DFT results

TiZrHfO6 (P3m1) was studied in SevenNet-0 (machine-learned potential), where its formation energy per atom equals -3.22 eV/atom.
cubic palladium disulfide was studied in DFT-LDA, where its formation energy per atom equals -0.42 eV/atom. In the lab, PdS2 (Pbca) shows a formation enthalpy of -19.4 kcal/mol (298 K).
Within vdW-DF-C09, β-diniobium nitride (remark: doubtful: it includes the strain energy of another functional's geometry) is found to have a formation energy per atom of -1.24 eV/atom. In the lab, it shows a formation enthalpy of -255.6 kJ/mol (298.15 K, combustion bomb calorimetry).
Within GGA-PBEsol, TaPb2FeO6 (Fm-3m) is found to have a formation energy per atom of -1.76 eV/atom.
In3B5As8 (Pm) was studied in r²SCAN, where its formation energy per atom equals 0.18 eV/atom.
Within GGA-PBE, ScTaO4 (Pc) (remark: doubtful: it includes the strain energy of another functional's geometry) is found to have a formation energy per atom of -3.18 eV/atom.
AuCoAs4 (C2/m) was studied in rev-vdW-DF2, where its formation energy per atom equals 0.14 eV/atom.
L12 AgPt3 (Pm-3m) was studied in SCAN (remark: doubtful: it includes the strain energy of another functional's geometry), where its formation energy per atom equals 0.01 eV/atom.